{"compound": "Y6GaAs2", "system": "(10-10) film, ca. 14 Å thick, in the ordered crystal's own setting, outermost Y sites occupied by Lu", "method": "HSE12s", "theoretical energy band gap [eV]": 0.00}
{"compound": "K2S2O5", "space_group": "P2_1/m, no. 11", "system": "(010) face, 6.1 Å thick film", "method": "HISS", "theoretical energy band gap [eV]": 5.34}
{"compound": "Na2LiPSe4", "space_group": "I-4", "system": "(100) surface, 14.2 Å film", "method": "DFT-r2SCAN", "theoretical energy band gap [eV]": 1.88}
{"compound": "RhPt2Cu8", "space_group": "C2/m, no. 12", "system": "(001) face, 11.1 Å thick film", "method": "DFT-PBEsol", "theoretical energy band gap [eV]": 0.00}
{"compound": "PdPb2", "system": "(100) film, thickness ≈ 14 Å, In substituted for the outermost Pb", "method": "DFT (LDA)", "theoretical energy band gap [eV]": 0.00}
{"compound": "LaHfSbO6", "space_group": "P312, no. 149", "system": "(11-20) face, 5.4 Å thick film", "method": "DFT-r2SCAN", "theoretical energy band gap [eV]": 3.04}
{"compound": "Hf3ZrSe8", "space_group": "R-3m, no. 166", "method": "rev-vdW-DF2", "theoretical energy band gap [eV]": 0.19}
{"compound": "HfSe", "space_group": "I41md", "system": "(100) surface, 5.3 Å film", "method": "DFT-HSE06", "theoretical energy band gap [eV]": 0.00}
{"compound": "W3Cu2Al4", "space_group": "C2/m, no. 12", "method": "DFT (LDA)", "theoretical energy band gap [eV]": 0.00}
{"compound": "HfTiNbMn3", "space_group": "I4/mmm, no. 139", "method": "DFT-r2SCAN", "remark": "doubtful", "theoretical energy band gap [eV]": 0.00}
{"compound": "MgZrSb", "space_group": "P4/nmm, no. 129", "method": "SOGGA", "theoretical energy band gap [eV]": 0.00}
{"compound": "Sc4Zn3Al", "space_group": "R-3m, no. 166", "method": "DFT-HSE06", "theoretical energy band gap [eV]": 0.00}
{"compound": "Fe4Pt5", "space_group": "I4/mmm", "method": "DFT-HSE06", "theoretical energy band gap [eV]": 0.00}
{"compound": "ZnBr2", "space_group": "I-42d, no. 122", "method": "SOGGA", "theoretical energy band gap [eV]": 3.21}
{"compound": "FePTe", "space_group": "P2_1/c, no. 14", "system": "(001) face, 5.5 Å thick film", "method": "HISS", "theoretical energy band gap [eV]": 0.00}
{"compound": "SrSb2", "space_group": "P21/m", "system": "(110) surface, 9.5 Å film", "method": "DFT-HSE06", "theoretical energy band gap [eV]": 0.00}
{"compound": "HfTiSnS6", "space_group": "Cm", "system": "sheet, 3 layers", "method": "HISS", "theoretical energy band gap [eV]": 1.82}
{"compound": "RuNbO4", "space_group": "I4_1md, no. 109", "system": "(110) face, 7.2 Å thick film", "method": "DFT-HSE06", "remark": "doubtful", "theoretical energy band gap [eV]": 0.97}
{"compound": "SnPbCd2Br4I4", "space_group": "P-1, no. 2", "method": "DFT-HSE06", "theoretical energy band gap [eV]": 2.91}
{"compound": "MgZnO2", "space_group": "Pna2_1, no. 33", "system": "(100) face, 14.1 Å thick film", "experiment": "MgZnO2 (alloy, P63mc): band gap = 4.5 eV (film)", "method": "DFT-HSE06", "theoretical energy band gap [eV]": 3.58}
{"compound": "InNiO3", "space_group": "R3c, no. 161", "system": "(11-20) face, 10.4 Å thick film", "method": "HISS", "theoretical energy band gap [eV]": 1.09}
{"compound": "Ni5Si2", "space_group": "Cccm, no. 66", "system": "(110) face, 10.0 Å thick film", "method": "DFT (LDA)", "theoretical energy band gap [eV]": 0.00}
{"compound": "Sc3RuPt2", "space_group": "P4/mmm", "method": "DFT-PBEsol", "theoretical energy band gap [eV]": 0.00}
{"compound": "Ge3SiO8", "space_group": "P2/m", "method": "GW (G0W0 from r2SCAN)", "theoretical energy band gap [eV]": 5.08}